Simulation summary

When La4AgTe3 (space group P2/c) is calculated with r2SCAN+rVV10 (remark: without scattering by electrons; metallic, and in good metals electrons carry most of the heat; the lattice part leaves out scattering by electrons, so may be too high), the lattice thermal conductivity along the a axis at 300 K from the Boltzmann transport equation with r2SCAN is 9.30 W/m-K, the κL along b at 300 K (r2SCAN, phonon BTE) is 8.66 W/m-K, the r2SCAN BTE lattice thermal conductivity along c at 300 K is 8.58 W/m-K, the κL (avg., isotopically pure, 300 K, r2SCAN-BTE) is 9.04 W/m-K and the κL along the highest-κ direction at 300 K (r2SCAN, BTE) is 9.55 W/m-K.
We ran r2SCAN on Na5UO5 (space group C2/m, No. 12) (remark: without scattering by spins) and found that its lattice thermal conductivity along the a axis at 300 K from the Boltzmann transport equation with r2SCAN is 5.57 W/m-K, its κL along b at 300 K (r2SCAN, phonon BTE) is 6.52 W/m-K, its r2SCAN BTE lattice thermal conductivity along c at 300 K is 4.77 W/m-K, its κL (avg., isotopically pure, 300 K, r2SCAN-BTE) is 5.51 W/m-K and its κL along the highest-κ direction at 300 K (r2SCAN, BTE) is 6.52 W/m-K.
When KSc(CO3)2 (space group R-3, No. 148) is calculated with r2SCAN, the lattice thermal conductivity along the a axis at 300 K from the Boltzmann transport equation with r2SCAN is 2.48 W/m-K, the κL along b at 300 K (r2SCAN, phonon BTE) is 2.48 W/m-K, the r2SCAN BTE lattice thermal conductivity along c at 300 K is 0.79 W/m-K, the phonon mean free path at 50% cumulative lattice thermal conductivity at 300 K (BTE, r2SCAN) is 5.5 nm, the κL (avg., isotopically pure, 300 K, r2SCAN-BTE) is 1.92 W/m-K and the r2SCAN BTE 4ph share of heat-carrying phonon scattering at T = 300 K is 35.7 %.
When ordered MgGeAs1.5P0.5 (space group C2, No. 5) is calculated with r2SCAN, the lattice thermal conductivity along the a axis at 300 K from the Boltzmann transport equation with r2SCAN is 15.20 W/m-K, the κL along b at 300 K (r2SCAN, phonon BTE) is 13.91 W/m-K, the r2SCAN BTE lattice thermal conductivity along c at 300 K is 13.59 W/m-K, the phonon mean free path at 50% cumulative lattice thermal conductivity at 300 K (BTE, r2SCAN) is 175.6 nm, the κL (avg., isotopically pure, 300 K, r2SCAN-BTE) is 14.59 W/m-K and the r2SCAN BTE 4ph share of heat-carrying phonon scattering at T = 300 K is 7.5 %.
We ran r2SCAN on CdVO3Cl (space group Pnma) and found that its lattice thermal conductivity along the a axis at 300 K from the Boltzmann transport equation with r2SCAN is 0.81 W/m-K, its κL along b at 300 K (r2SCAN, phonon BTE) is 3.49 W/m-K, its r2SCAN BTE lattice thermal conductivity along c at 300 K is 1.37 W/m-K, its phonon mean free path at 50% cumulative lattice thermal conductivity at 300 K (BTE, r2SCAN) is 3.6 nm, its κL (avg., isotopically pure, 300 K, r2SCAN-BTE) is 1.90 W/m-K and its r2SCAN BTE 4ph share of heat-carrying phonon scattering at T = 300 K is 18.0 %.
We ran r2SCAN on CaSmAlO4 (space group I4mm, No. 107) and found that its lattice thermal conductivity along the a axis at 300 K from the Boltzmann transport equation with r2SCAN is 7.38 W/m-K, its κL along b at 300 K (r2SCAN, phonon BTE) is 7.38 W/m-K, its r2SCAN BTE lattice thermal conductivity along c at 300 K is 5.93 W/m-K, its phonon mean free path at 50% cumulative lattice thermal conductivity at 300 K (BTE, r2SCAN) is 22.6 nm, its κL (avg., isotopically pure, 300 K, r2SCAN-BTE) is 6.94 W/m-K and its r2SCAN BTE 4ph share of heat-carrying phonon scattering at T = 300 K is 10.1 %.
We ran r2SCAN on Be2SiO4 (space group R-3) and found that its lattice thermal conductivity along the a axis at 300 K from the Boltzmann transport equation with r2SCAN is 50.13 W/m-K, its κL along b at 300 K (r2SCAN, phonon BTE) is 50.13 W/m-K, its r2SCAN BTE lattice thermal conductivity along c at 300 K is 80.45 W/m-K, its phonon mean free path at 50% cumulative lattice thermal conductivity at 300 K (BTE, r2SCAN) is 166.6 nm, its κL (avg., isotopically pure, 300 K, r2SCAN-BTE) is 60.74 W/m-K and its r2SCAN BTE 4ph share of heat-carrying phonon scattering at T = 300 K is 2.6 %.
When Mg30CdZnO32 (space group P4/mmm) is calculated with r2SCAN, the lattice thermal conductivity along the a axis at 300 K from the Boltzmann transport equation with r2SCAN is 21.62 W/m-K, the κL along b at 300 K (r2SCAN, phonon BTE) is 21.62 W/m-K, the r2SCAN BTE lattice thermal conductivity along c at 300 K is 20.53 W/m-K, the phonon mean free path at 50% cumulative lattice thermal conductivity at 300 K (BTE, r2SCAN) is 306.5 nm, the κL (avg., isotopically pure, 300 K, r2SCAN-BTE) is 22.06 W/m-K and the r2SCAN BTE 4ph share of heat-carrying phonon scattering at T = 300 K is 3.7 %.
We ran r2SCAN on trirutile-type Bi2MgO6 and found that its lattice thermal conductivity along the a axis at 300 K from the Boltzmann transport equation with r2SCAN is 13.27 W/m-K, its κL along b at 300 K (r2SCAN, phonon BTE) is 13.27 W/m-K, its r2SCAN BTE lattice thermal conductivity along c at 300 K is 13.92 W/m-K, its phonon mean free path at 50% cumulative lattice thermal conductivity at 300 K (BTE, r2SCAN) is 74.8 nm, its κL (avg., isotopically pure, 300 K, r2SCAN-BTE) is 13.53 W/m-K and its r2SCAN BTE 4ph share of heat-carrying phonon scattering at T = 300 K is 4.5 %.
We ran r2SCAN on Sr4PdO6 (space group R-3c, No. 167) and found that its lattice thermal conductivity along the a axis at 300 K from the Boltzmann transport equation with r2SCAN is 3.45 W/m-K, its κL along b at 300 K (r2SCAN, phonon BTE) is 3.45 W/m-K, its r2SCAN BTE lattice thermal conductivity along c at 300 K is 4.45 W/m-K, its phonon mean free path at 50% cumulative lattice thermal conductivity at 300 K (BTE, r2SCAN) is 20.6 nm, its κL (avg., isotopically pure, 300 K, r2SCAN-BTE) is 3.80 W/m-K and its r2SCAN BTE 4ph share of heat-carrying phonon scattering at T = 300 K is 5.3 %.
We ran r2SCAN on rhombohedral LaOF and found that its lattice thermal conductivity along the a axis at 300 K from the Boltzmann transport equation with r2SCAN is 8.15 W/m-K, its κL along b at 300 K (r2SCAN, phonon BTE) is 8.15 W/m-K, its r2SCAN BTE lattice thermal conductivity along c at 300 K is 4.98 W/m-K, its phonon mean free path at 50% cumulative lattice thermal conductivity at 300 K (BTE, r2SCAN) is 23.6 nm, its κL (avg., isotopically pure, 300 K, r2SCAN-BTE) is 7.10 W/m-K and its r2SCAN BTE 4ph share of heat-carrying phonon scattering at T = 300 K is 4.0 %.
In the lab, Cu2ZnSnS4 (I-42m) shows a thermal conductivity of 3 W/(m K) (300 K, measured total conductivity of a poor electrical conductor). When Cu2ZnSnS4 (space group I-42m, No. 121) is calculated with r2SCAN, the lattice thermal conductivity along the a axis at 300 K from the Boltzmann transport equation with r2SCAN is 10.01 W/m-K, the κL along b at 300 K (r2SCAN, phonon BTE) is 10.01 W/m-K, the r2SCAN BTE lattice thermal conductivity along c at 300 K is 9.51 W/m-K, the phonon mean free path at 50% cumulative lattice thermal conductivity at 300 K (BTE, r2SCAN) is 185.5 nm, the κL (avg., isotopically pure, 300 K, r2SCAN-BTE) is 9.96 W/m-K and the r2SCAN BTE 4ph share of heat-carrying phonon scattering at T = 300 K is 18.6 %.